First-principles data

[G0W0 with the Bethe-Salpeter equation (from r²SCAN)] Ba2Si(BF4)2F6 (space group R3): calculated optical gap by G0W0 and the Bethe-Salpeter equation = 11.02 eV, energy of the lowest direct exciton by G0W0 and the Bethe-Salpeter equation = 11.04 eV, calculated binding energy of the exciton that the optical gap counts = 1.65 eV
[G0W0 with the Bethe-Salpeter equation (from r²SCAN)] stishovite (SiO2) (space group P42/mnm): calculated optical gap by G0W0 and the Bethe-Salpeter equation = 8.68 eV, energy of the lowest direct exciton by G0W0 and the Bethe-Salpeter equation = 8.68 eV, calculated binding energy of the exciton that the optical gap counts = 0.46 eV; vs experimental value: optical gap 8.75 eV (single crystal, 290 K, optical absorption threshold)
[G0W0 with the Wannier-Mott model (from r²SCAN)] Zn2NI (space group Pnma) (remark: with the binding by the Wannier-Mott model): calculated optical gap by G0W0 and the Bethe-Salpeter equation = 3.31 eV, energy of the lowest direct exciton by G0W0 and the Bethe-Salpeter equation = 3.36 eV
[G0W0 with the Bethe-Salpeter equation (from r²SCAN)] Be15Al4O21 (space group P31m): calculated optical gap by G0W0 and the Bethe-Salpeter equation = 9.86 eV, calculated binding energy of the exciton that the optical gap counts = 0.75 eV
[G0W0 with the Bethe-Salpeter equation (from r²SCAN)] Mg2ScNbO6 (space group R3) (remark: estimated for the indirect exciton, with the direct one at 5.00 eV): calculated optical gap by G0W0 and the Bethe-Salpeter equation = 4.87 eV
[G0W0 with the Bethe-Salpeter equation (from r²SCAN)] Na2NbSbO6 (space group R3): calculated optical gap by G0W0 and the Bethe-Salpeter equation = 4.23 eV, energy of the lowest direct exciton by G0W0 and the Bethe-Salpeter equation = 4.26 eV, calculated binding energy of the exciton that the optical gap counts = 0.99 eV
[G0W0 with the Bethe-Salpeter equation (from r²SCAN)] SrLa2WO7 (space group P21/c): calculated optical gap by G0W0 and the Bethe-Salpeter equation = 4.10 eV, energy of the lowest direct exciton by G0W0 and the Bethe-Salpeter equation = 4.14 eV, calculated binding energy of the exciton that the optical gap counts = 1.02 eV
[G0W0 with the Bethe-Salpeter equation (from r²SCAN)] LiScGeS4 (space group Pnma) (remark: estimated for the indirect exciton, with the direct one at 2.75 eV): calculated optical gap by G0W0 and the Bethe-Salpeter equation = 2.59 eV